{"formula": "orthorhombic Lu2Cu2SrPbS6", "sg": "Amm2, no. 38", "xc": "AM05", "formation energy [eV/atom]": -1.47}
{"formula": "LiSr2CuO4", "sg": "P4/mmm", "xc": "evGW@r²SCAN", "computed band gap [eV]": 2.99}
{"formula": "monoclinic YScN2", "sg": "C2/m, no. 12", "case": "-3% [010] uniaxial strain", "xc": "MACE-MPA-0 (machine-learned potential)", "energy relative to the unstrained cell [meV/atom]": 13.31, "uniaxial stress, positive in tension [GPa]": -10.86}
{"formula": "rhombohedral H6FeO3F3", "sg": "R3m, no. 160", "xc": "PBEsol", "remark": "not the ground state", "onset of strong absorption (10 per μm) [eV]": 2.421, "reflectance at 589 nm [%]": 9.214, "refractive index at 589 nm": 1.872, "extinction coefficient at 589 nm": 0.007, "refractive index at 193 nm": 1.527, "extinction coefficient at 193 nm": 0.672}
{"formula": "monoclinic InGaB2As4", "sg": "Cm, no. 8", "case": "at a pressure of 5 GPa", "xc": "PET-MAD-S 1.6 (machine-learned potential)", "volume [Å³/atom]": 17.9}
{"formula": "CsPbI3", "sg": "Cmcm", "case": "+0.8% biaxial strain in the (001) plane", "xc": "WC", "energy relative to the unstrained cell [meV/atom]": 0.118, "mean in-plane stress, positive in tension [GPa]": 0.174}
{"formula": "orthorhombic AgGaTe2", "sg": "Amm2, no. 38", "case": "-1.6% [010] uniaxial strain", "xc": "PET-MAD-S 1.6 (machine-learned potential)", "volume [Å³/atom]": 31.2, "observed": "unstrained AgGaTe2 (I-42d): volume = 29.51 Å³/atom (diffraction)"}
{"formula": "monoclinic Y2C3N6", "sg": "C2/m, no. 12", "xc": "PET-OMat-S (machine-learned potential)", "volume [Å³/atom]": 13.0}
{"formula": "HfZrIr2Co2In2", "sg": "P-4m2", "xc": "LDA", "volume [Å³/atom]": 15.5}
{"formula": "rhombohedral Cu4Ag3In3Sn2", "sg": "R3m, no. 160", "xc": "PBEsol", "density of states within about 0.4 eV of the Fermi level [states/eV per atom]": 0.341}
{"formula": "BeCaO2", "sg": "I-42d", "xc": "PBEsol", "lowest optical phonon at the zone centre (negative if imaginary) [cm⁻¹]": 164.1}
{"formula": "rhombohedral GeI3", "sg": "R-3, no. 148", "case": "lattice fixed to that of GeBr3", "xc": "HSE06+D3", "computed band gap [eV]": 2.58}
{"formula": "orthorhombic ZrCoSi3", "sg": "Cmmm, no. 65", "xc": "PBEsol", "lowest optical phonon at the zone centre (negative if imaginary) [cm⁻¹]": 98.89}
{"formula": "orthorhombic CuInTe2", "sg": "Pmn2_1, no. 31", "case": "+3% isotropic strain within the (001) plane", "xc": "r2SCAN", "lattice constant a [Å]": 4.558, "lattice constant b [Å]": 9.138, "lattice constant c [Å]": 5.978, "density [g/cm³]": 5.783, "mean distance to the nearest neighbour [Å]": 2.659, "shortest distance from Cu to its first shell of neighbours [Å]": 2.594, "observed": "unstrained CuInTe2 (chalcopyrite, I-42d): density = 6.1 g/cm³"}
{"formula": "monoclinic Mg2Sn2P3As", "sg": "C2, no. 5", "xc": "PET-MAD-S 1.6 (machine-learned potential)", "volume [Å³/atom]": 25.8}
{"formula": "NiCu2", "sg": "P-3m1", "xc": "mBEEF", "volume [Å³/atom]": 11.0}
{"formula": "tetragonal RhPt8", "sg": "I4/mmm, no. 139", "xc": "MACE-MPA-0 (machine-learned potential)", "remark": "without LO-TO splitting", "highest zone-center phonon frequency [cm-1]": 170}
{"formula": "cubic UNi4Zn", "sg": "F-43m, no. 216", "case": "+2.4% isotropic strain within the (001) plane", "xc": "r²SCAN-L", "computed band gap [eV]": 0.00}
{"formula": "monoclinic FeCo2Pt3", "sg": "Cm, no. 8", "xc": "optPBE-vdW", "net magnetic moment [μB/atom]": 1.20}
{"formula": "trigonal Ge3Cl4Br2", "sg": "P-3m1, no. 164", "case": "lattice fixed to that of Sn3Cl4Br2", "xc": "rev-vdW-DF2", "hole mass (harmonic mean over directions) [m_e]": 1.877}
{"formula": "monoclinic NaGaCr2O8", "sg": "C2/m, no. 12", "xc": "PET-MAD-S 1.6+D3(BJ) (machine-learned potential)", "volume [Å³/atom]": 12.8}
{"formula": "trigonal PbSi5Ge6", "sg": "P3m1, no. 156", "case": "at a pressure of 1.5 GPa", "xc": "MS2", "density of states within about 0.4 eV of the Fermi level [states/eV per atom]": 0.141}
{"formula": "tetragonal CrPt6Bi", "sg": "P4/mmm, no. 123", "xc": "HLE17", "net magnetic moment [μB/atom]": 0.54}
{"formula": "Cd3PbS3Se", "sg": "P4/mmm", "case": "on the lattice of Cd3HgS3Se", "xc": "LDA+SOC", "density of states within about 0.2 eV of the Fermi level [states/eV per atom]": 0.158}
{"formula": "cristobalite-type GeO2", "sg": "P4_12_12, no. 92", "xc": "evGW@r²SCAN", "computed smallest direct gap [eV]": 7.588, "observed": "GeO2 (rutile, P42/mnm): band gap = 4.68 eV (10 K, optical absorption)"}
{"formula": "trigonal ScGaAl2O6", "sg": "P-3m1, no. 164", "xc": "HSE06", "computed band gap [eV]": 5.16}
{"formula": "orthorhombic YAu4Ga", "sg": "Cmmm, no. 65", "xc": "PBEsol", "bulk modulus [GPa]": 132}
{"formula": "monoclinic InGaAl4As4P2", "sg": "Cm, no. 8", "xc": "B3PW91", "onset of strong absorption (10 per μm) [eV]": 3.631, "reflectance at 589 nm [%]": 25.04, "refractive index at 589 nm": 3.003, "extinction coefficient at 589 nm": 0.000, "refractive index at 193 nm": 2.109, "extinction coefficient at 193 nm": 2.881}
{"formula": "monoclinic SnGe3S2TeSe", "sg": "Cm, no. 8", "xc": "PBEsol", "shortest distance from Se to its first shell of neighbours [Å]": 2.623, "longest distance from Se to its first shell of neighbours [Å]": 3.020}
{"formula": "orthorhombic Ca2CdPSb", "sg": "Cmc2_1, no. 36", "case": "+0.5% [100] uniaxial strain", "xc": "PET-OMat-S+D3(BJ) (machine-learned potential)", "volume [Å³/atom]": 25.9}
{"formula": "tetragonal LiGaSe2", "sg": "I-42d, no. 122", "xc": "PET-MAD-S 1.6+D3(BJ) (machine-learned potential)", "bulk modulus [GPa]": 40}
{"formula": "Co5TlF12", "sg": "Cmmm", "xc": "PBE+U", "net magnetic moment [μB/atom]": 0.14}